carbon-doped Al17Ga29B2N48 subjected to −2% strain; HSE (32% exact exchange); energy over the unstrained binaries 122 meV per cation
iridium tantalum sulfide (IrTa2S6) [C2/m]; a learned potential, which relaxed it where DFT didn't; volume, as a learned potential alone relaxes it 18.79 Å³ per atom; formation energy, as a learned potential alone relaxes it -0.899 eV per atom; energy above rivals, as a learned potential alone relaxes it 89 meV per atom
InTiAsO6 [P312], compare: mixture; LDA against the same mixture; energy in LDA above the mixture of its competing phases -8 meV per atom
ThInPo [I4/mmm]; DFT-PBEsol; magnetic moment 0.00 μB/atom
CaSi2B2O8 [P21/c]; DFT-r2SCAN; density 2.98 g/cm³; cohesive energy 6.56 eV/atom [measured: CaSi2B2O8 (danburite, Pnma): density = 2.992 g/cm³ (298 K, X-ray diffraction)]
YRh2 intermetallic [Fd-3m]; DFT-PBE; volume 17.9 Å³/atom [measured: volume = 17.49 Å³/atom (diffraction)]
Heusler YPd2Pb [Fm-3m], (111) surface; r2SCAN+rVV10; surface energy 1.38 J/m2
TmPtSn [P-62m]; DFT-r2SCAN; volume 21.0 Å³/atom
zinc cobalt oxide (ZnCo2O4) [Fd-3m], (3 1 1) slab, non-spin-polarized; DFT-r2SCAN (remark: may be polar); surface energy 2.15 J/m2
Ba2SbH(0 0 1) [P4/nmm]; r2SCAN+rVV10; surface energy 0.43 J/m2
MgAuSb [P4/nmm], (100) surface; r2SCAN+rVV10; surface energy 0.64 J/m2
TaO(AsO4) [P4/n]; DFT-r2SCAN; density 6.43 g/cm³; energy above competing phases 14 meV/atom; cohesive energy 5.79 eV/atom
MgPd2In2Sn [R3m]; DFT (LDA); magnetic moment 0.00 μB/atom
PbHfSe3 [Pnma]; r2SCAN+rVV10; calculated band gap 1.17 eV
CsAlSiO4 [F-43m]; DFT-r2SCAN; magnetic moment 0.00 μB/atom
neodymium nickel germanide (Nd2NiGe3) [Pmm2], (1 1 1) slab; RPBE; energy of CH4's fragments side by side in RPBE 0.42 eV
ordered K0.5Li0.5NbO3(11-20) [R3]; HSE06, with the vacuum from r2SCAN+rVV10; ionisation energy by HSE06 7.40 eV; electron affinity by HSE06 at the most stable face 2.98 eV
orthorhombic SrHfO3 [Pnma]; GW (G0W0@r2SCAN); calculated band gap 6.52 eV [measured: SrHfO3 (Pnma): band gap = 6.1 eV (film, spectroscopic ellipsometry)]
LiAg2I3 [Imm2]; r2SCAN+rVV10; calculated band gap 2.50 eV
thorium copper silicide (ThCuSi) [P63/mmc]; DFT-r2SCAN; formation energy -0.68 eV/atom
nickel rhodium telluride (NiRh2Te6) [P-31m]; DFT-r2SCAN; density 7.79 g/cm³; energy above competing phases 14 meV/atom; cohesive energy 3.61 eV/atom; states at Fermi level 0.42 per eV per atom
phosphorus-doped ZnTe containing 20 mol% CdTe, with a dopant concentration of 10^19.33 cm⁻³, after growth in 10^0 bar of hydrogen at 800 °C and anion share 0.65; VASP (PBEsol with hybrid band edges); log10 of the holes per cm³ 19.31; acceptor level 0.0457 eV; log10 of the compensating charge per cm³ 17.14; supersaturation 0.420 eV
USn2Bi intermetallic [P4/mmm]; DFT-r2SCAN; magnetic moment 0.00 μB/atom
Ti3Rh9Pt6H2 [C222]; DFT-r2SCAN; largest atomic moment 0.29 μB; magnetisation 0.00 T; size of the spin polarisation at Fermi level 0.0 %; lead of parallel spins over the best other order -1 meV per magnetic atom